Crystal, Space group, Case, Method, Remark, Calculated smallest direct gap [eV], observed
SnSi4Ge5, I-4, -, GLLB-SC, -, 1.614, -
ordered W0.25Mo0.75S2, "P-6m2, #187", -, PW91, -, 1.559, -
Mg2ZrO4, "Fd-3m, #227", -, WC, -, 4.690, -
NaBaZrBiO6, "F-43m, #216", +2.4% (001) biaxial strain, HSE06@PBE, -, 2.453, -
NaAgSe, "Pnma, #62", pressurized to 8 GPa, GGA-PBE, doubtful: the gap is so narrow that the bands may be crossed or inverted, 0.057, -
aluminium antimonide, "F-43m, #216", -0.8% strain applied along the [110] axis, LDA, -, 1.328, unstrained AlSb (F-43m): smallest direct gap 2.3 eV
GeBiSbTe4, -, sheet, GLLB-SC, -, 1.631, -
ScInSi2O7, "C2, #5", -2% (010) biaxial strain, r2SCAN+rVV10, -, 4.248, -
cubic cesium triiodogermanate, "Pm-3m, #221", -, LDA, -, 0.527, CsGeI3 (R3m): band gap 1.6 eV
Ge2Y2Te5, "P-3m1, #164", with the lattice vectors of Ge2Sb2Te5, LDA, -, 0.793, -
TlAlTi2S6, "Pmm2, #25", -, r²SCAN, -, 1.280, -
InGaPAs, "P-4m2, #115", +1.5% (001) biaxial strain, LDA, -, 0.276, -
CaPbZr2O6, "P4mm, #99", -, GGA-PBEsol, -, 3.411, -
MgLa2TiO6, "P21/c, #14", +1.5% (001) biaxial strain, GGA-PBE, -, 3.126, -
hexagonal cadmium monosulfide, -, -, GGA-PBE, -, 1.100, "band gap 2.41 eV (wurtzite, 300 K)"
zinc-blende aluminum monophosphide, -, +3.38% [110]/[001] shear strain, GW (G0W0@PBE), -, 4.136, unstrained AlP (F-43m): smallest direct gap 3.62 eV (experimental value from Madelung's handbook)
ordered Sn0.5Si0.5C, "P63mc, #186", "-2.4% (0001) biaxial strain, out-of-plane dimension fixed", GW (G0W0@PBE), -, 2.858, -
tungsten(IV) sulfide, "P63/mmc, #194", +1.5% (0001) biaxial strain, r²SCAN, -, 1.728, "WS2 (P63/mmc): smallest direct gap 1.97 eV (roughly, as the A exciton's energy, at an unstated temperature, by spectroscopic ellipsometry, on exfoliated multilayer flakes)"
rhombohedral BaTiO3, R3m, -1.5% uniaxial strain along [0001], RPBE, -, 3.270, "unstrained BaTiO3 (tetragonal, P4mm): smallest direct gap 3.13 eV (single crystal, 298 K, from k^2 extrapolation, optical absorption edge)"
MgZn2O3, "Cm, #8", -2% (001) biaxial strain, GGA-PBE, -, 1.380, "MgZn2O3 (alloy, P63mc): band gap 3.99 eV (film, optical transmission)"
SrPbHf2O6, "Amm2, #38", -2.4% strain applied along the [010] axis, GW (G0W0@PBE), -, 4.548, -
BaCdOSe, "Cmcm, #63", with the lattice vectors of BaCoOSe, LDA, -, 1.204, -
InAlN2, P3m1, -, GW (G0W0@PBE), -, 1.895, "Al0.5In0.5N (alloy, wurtzite, P63mc): optical gap 2.56 eV (film, sputtered on sapphire, degenerate n-type 10^20-10^21 cm-3, Burstein-Moss shifted)"
Na2H2SbCl, "Pm, #6", -, PBE0@PBE, -, 2.067, -